Calculated properties

SevenNet-l3i5 (machine-learned potential) run on (110) Ni3AgAl4 surface (P4/mmm), 6.1 Å film finished: surface energy = 1.35 J/m2
LDA run on InGeGaTe3 (Fmm2) finished: volume = 26.4 Å³/atom
r²SCAN run on A15 V3Ir (Pm-3n), Sb-for-vanadium substitution (Sb_V), 1 in 24 finished: lattice constant a = 4.781 Å, mean distance from the doped site to its 14 nearest neighbours = 2.832 Å, change in volume per atom = 1.558 %
r2SCAN+SOC run on (11-20) La2IrAg surface (R-3m), 12.6 Å film finished: density of states within about 0.2 eV of the Fermi level = 0.566 states/eV per atom
HSE06 run on GaAl3As4 (I-42m), Zn-for-Al substitution (Zn_Al) (site 1 of 2), 1 in 15 (remark: doubtful: it includes the strain energy of another functional's geometry) finished: substitution energy = 1.67 eV
PBEsol run on BaCo2N2 (I4/mcm), B-for-N substitution (B_N), 1 in 12 finished: substitution energy = 1.73 eV
r²SCAN run on TaNbN (P2_1/m) finished: formation energy = -0.95 eV/atom
sX-LDA run on (11-20) lithium azide surface (R-3m), 8.1 Å film finished: ionization energy = 6.69 eV
HSEsol run on (100) orthorhombic perovskite NaCoF3 surface, 11.2 Å film (remark: not the ground state) finished: ionization energy = 6.87 eV
HSE06 run on PtAgF4 (Fmmm), Hg-for-Ag substitution (Hg_Ag), 1 in 4 (remark: doubtful: it relaxed to a cell whose proportions differ from the given one's by over 8%) finished: density of states within about 0.4 eV of the Fermi level = 0.230 states/eV per atom
r²SCAN run on HfZrZn4 (F-43m), Ga-for-Zn substitution (Ga_Zn), 1 in 16 finished: lattice constant a = 7.317 Å, mean distance from the doped site to its 6 nearest neighbours = 2.622 Å, change in volume per atom = 0.185 %
OFR2 run on HfW2C2 (R-3m) finished: density of states within about 0.4 eV of the Fermi level = 0.425 states/eV per atom
r²SCAN run on Sc2SbSe (P-6m2) finished: volume = 23.4 Å³/atom
r²SCAN run on (110) Sr3BeN2O surface (P4/mmm), 13.2 Å film finished: electron affinity = 1.59 eV
GAM run on SrRh2SiGe (I4mm) finished: density of states within about 0.4 eV of the Fermi level = 0.394 states/eV per atom
r2SCAN+D3(BJ)-ATM run on (110) Ba2Ir3O8 surface (C2/m), 11.1 Å film finished: ionization energy = 3.47 eV
PBEsol run on CaCu3Sn4O12 (Im-3), neutral O vacancy, 40-atom cell (remark: doubtful: the moment doesn't fit the electron count, so bands are partly filled on this k-mesh) finished: net spin moment of the cell = 4.345 μB, largest spin moment on one atom = 0.596 μB
rVV10 run on TaPt2S2Se4 (P3m1), neutral S on the Se site (S_Se) (site 2 of 4), 36-atom cell, from the pure elements finished: formation energy = -0.53 eV
MACE-MPA-0+D3(BJ) (machine-learned potential) run on KAg3ZrS4 (P-43m) finished: formation energy = -0.78 eV/atom
PBEsol run on Si6C5Ge (P-4m2), neutral Si vacancy (site 1 of 3), 48-atom cell finished: largest shift of a host atom = 1.933 Å
HSE06 run on TaWSe2Te2 (P3m1), neutral Ta vacancy (V_Ta) (next to 3 Se and 3 Te), 36-atom cell, from the pure elements (remark: doubtful: it includes the strain energy of another functional's geometry) finished: formation energy = 3.39 eV
HSE06+D3(BJ) run on WMoS4 (Cmm2), freestanding sheet, 2 layers finished: computed band gap = 1.79 eV; vs experiment: WMoS4 (alloy, P63/mmc): band gap = 2.2 eV (1 layer, 300 K, scanning tunnelling spectroscopy)
r²SCAN run on Al3Ga5As7Sb (Pm) finished: mean electron effective mass = 0.07 m_e
MS0 run on In2Ga3P4As (Imm2) (remark: doubtful: it includes the strain energy of another functional's geometry) finished: formation energy = -0.32 eV/atom
HSE06 run on CoNi5Cu4 (P4/mmm) finished: computed band gap = 0.00 eV
LDA run on (001) NbPtAu surface (Cmcm), 6.9 Å film finished: density of states within about 0.2 eV of the Fermi level = 1.260 states/eV per atom
LDA run on (110) Co4ZnGa3 surface (P4/mmm), 10.0 Å film finished: computed band gap = 0.00 eV
r²SCAN run on (001) SrMgGe3 surface (Cmcm), 4.0 Å film (remark: doubtful: it includes the strain energy of another functional's geometry) finished: surface energy = 0.71 J/m2
PBEsol run on YMnC2 (P6_3/mmc), P-for-C substitution (P_C), 1 in 16 finished: lattice constant a = 3.381 Å, lattice constant c = 9.505 Å, mean distance from the doped site to its nearest neighbour = 1.757 Å, change in volume per atom = 2.595 %
r²SCAN run on TaCo2Al (Fm-3m), Li substituting for Al, 1 in 8 finished: lattice constant a = 5.908 Å, mean distance from the doped site to its 8 nearest neighbours = 2.574 Å, change in volume per atom = -0.688 %
r²SCAN run on (11-20) RbNaPb2As2 surface (P3m1), 6.4 Å film finished: surface energy = 0.37 J/m2
LDA run on Pd3ZnIn2 (P4/mmm), (101) surface, 12.0 Å film (remark: doubtful: it includes the strain energy of another functional's geometry) finished: surface energy = 1.65 J/m2